formula & symmetry & theory & shear modulus μ [GPa] & elastic modulus [GPa] & experimental value \\
\hline
Fe$_{16}$Ag$_2$Ga$_5$Te$_4$ & P4/mmm, no. 123 & r2SCAN & 40 & 104 & - \\
AgCd$_2$GaTe$_4$ & I$\bar{4}$2m, no. 121 & r2SCAN+rVV10 & 15 & 41 & - \\
Mg$_{23}$ZnSb$_4$As$_4$N$_8$ & P4/mmm, no. 123 & r2SCAN & 72 & 170 & - \\
Sc4Hf4C6Bi & P2/m & r2SCAN & 69 & 174 & - \\
BaGa$_2$Te$_2$Se$_2$ & Cccm, no. 66 & r2SCAN+rVV10 & 17 & 42 & - \\
Hf$_8$TlIn$_2$PbB$_6$N$_2$ & P3m1, no. 156 & r2SCAN & 97 & 233 & - \\
Sc2Se3 & Fddd & r2SCAN & 35 & 87 & - \\
CaPd$_3$Se$_4$ & Pm$\bar{3}$n, no. 223 & r2SCAN & 23 & 64 & - \\
K$_2$BeSiS$_4$ & C2/c, no. 15 & r2SCAN & 20 & 51 & - \\
SrZn$_4$Se$_5$ & P2$_1$3, no. 198 & r2SCAN+rVV10 & 25 & 65 & - \\
Ti (titanium) & P6/mmm, no. 191 & r2SCAN & 63 & 157 & shear modulus = 60 GPa (polycrystal, resonant ultrasound), Young's modulus = 152 GPa (polycrystal, resonant ultrasound) \\
Ti$_2$O$_3$F$_2$ & Cmmm, no. 65 & r2SCAN+rVV10 & 70 & 186 & - \\
HfAsN & Cmcm & r2SCAN & 46 & 122 & - \\
Y$_5$ZnSn$_3$ & P6$_3$/mcm, no. 193 & r2SCAN & 42 & 104 & - \\
Ta$_2$Al$_2$GeSi & Amm2, no. 38 & r2SCAN & 100 & 249 & - \\
AuRhS$_2$ & R$\bar{3}$m, no. 166 & r2SCAN+rVV10 & 35 & 97 & - \\